1. In2Sn17 [R3]: HSE calculated band gap 0.00 eV
2. BiB2O4F [P32]: HSE calculated band gap 6.02 eV [experimental value: band gap 4.43 eV (powder, 295 K, UV-Vis diffuse reflectance)]
3. gamma-GaSe [R3m]: r²SCAN formation energy -0.69 eV/atom [experimental value: GaSe (phase not stated): formation enthalpy -146.4 kJ/mol (298 K)]
4. Zn2GeSiAs4 [C2]: r2SCAN+rVV10 density-of-states mass of the electrons 0.16 mₑ, electron mass in the lightest direction 0.14 mₑ, electron mass in the heaviest direction 0.15 mₑ, electrons' distance to the next band at their edge 0.23 eV, density-of-states mass of the holes 0.37 mₑ, hole mass in the lightest direction 0.26 mₑ
5. Li3Pb [Fm-3m]: r²SCAN density 5.12 g/cm³, energy above competing phases 1 meV/atom, cohesive energy 2.27 eV/atom, states at Fermi level 0.31 per eV per atom [experimental value: density 5.06 g/cm³ (β-Li3Bi type, X-ray density, X-ray diffraction)]
6. KNa2PO4 [I-42m]: HSE calculated band gap 6.27 eV
7. LiReO4 (lithium perrhenate) [P-421m]: r2SCAN, averaged at 300 K mean hole mass 2.29 mₑ
8. BaPtSb [P-6m2]: anisotropic Eliashberg theory in PBEsol, with spin-orbit coupling superconducting temperature by anisotropic Eliashberg theory, with spin-orbit coupling 3.7 K
9. PdAsP [P-1]: r2SCAN+rVV10 density 6.47 g/cm³, energy above competing phases 49 meV/atom, cohesive energy 4.06 eV/atom
10. ZrRhSi [P-62m]: r²SCAN density 7.71 g/cm³, cohesive energy 6.39 eV/atom, states at Fermi level 0.64 per eV per atom
11. Rb2PbBr6 [I4/m]: r2SCAN+rVV10 formation energy -1.25 eV/atom
12. chalcopyrite lithium indium telluride: DD-RSH-CAM with spin-orbit coupling calculated excess of the least direct gap over the band gap by DD-RSH-CAM 0.00 eV
13. HfPdGe [P-62m]: r²SCAN magnetic moment 0.00 μB/atom
14. Na12Sn2Te3 [P-3m1]: r²SCAN magnetic moment 0.00 μB/atom
15. KSc3Bi2Te2 [R-3m]: GGA-PBEsol density 6.09 g/cm³, states at Fermi level 0.19 per eV per atom
16. ZrCd [P4/nmm]: r²SCAN density 7.75 g/cm³, energy above competing phases 10 meV/atom, cohesive energy 3.51 eV/atom, states at Fermi level 0.70 per eV per atom